When monoclinic Ge8PbSi3Sn2 (Cm) is calculated with AM05 (remark: doubtful), the density of states within about 0.4 eV of the Fermi energy is 0.109 states/eV per atom. When the chalcopyrite Ga0.5Al0.5P (110) surface (9.6 Å film) is calculated with DFT (PBE), the surface energy per unit area is 0.83 J/m2. When the wurtzite MgTe (11-20) surface (P63mc) (11.5 Å film) is calculated with HSE06 hybrid DFT, the computed lowest direct band-gap energy E_dir is 3.444 eV. When bulk MgTe (β, wurtzite, P63mc) is measured, the band gap is 3.49 eV (direct). When hexagonal InTe (P63/mmc) is calculated with LDA (VWN), the computed lowest direct band-gap energy E_dir is 0.207 eV. As measured, InTe (P63/mmc) has a band gap of 2.1 eV (film, 1 layer, scanning tunnelling spectroscopy). When Cd3MgSe4 (R-3m) is calculated with r2SCAN meta-GGA, the lattice parameter along the a axis is 3.985 Å and the lattice parameter c is 39.08 Å. We ran HSE06@PBE on 1T-S2Sn and found that its computed lowest direct band-gap energy E_dir is 2.728 eV. In experiments on it, the smallest direct gap is 2.88 eV (CdI2 type, single crystal, forbidden direct transitions, optical absorption). When a neutral I vacancy defect in rock salt INa (32-atom cell, Na-rich) is calculated with MACE-MPA-0 (machine-learned potential), the ΔEf is -0.22 eV. We ran r2SCAN meta-GGA on the monoclinic O4SiTi (100) surface (C2/m) (8.9 Å film) and found that its ionization potential (IP) is 6.02 eV.